DFT results

| Crystal | Space group | System | Theory | Result | expt. |
|---|---|---|---|---|---|
| cyclodecasulfur (S) | C2/c | - | rev-vdW-DF2 | hole mass (harmonic mean over directions) 1.898 m_e | - |
| Sr2SnO4 | P21/c | +1.6% uniaxial strain along [010] | r2SCAN meta-GGA | volume 17 Å³/atom | - |
| MgV3N | Pm-3m | on the lattice of MgTi3N | r2SCAN meta-GGA | mean distance to the nearest neighbour 2.265 Å; mean distance from the V site to its 2 nearest neighbours 2.092 Å | - |
| Th3P4-type La3S4 | - | - | GGA-PBEsol | volume 23 Å³/atom | volume = 23.52 Å³/atom (diffraction) |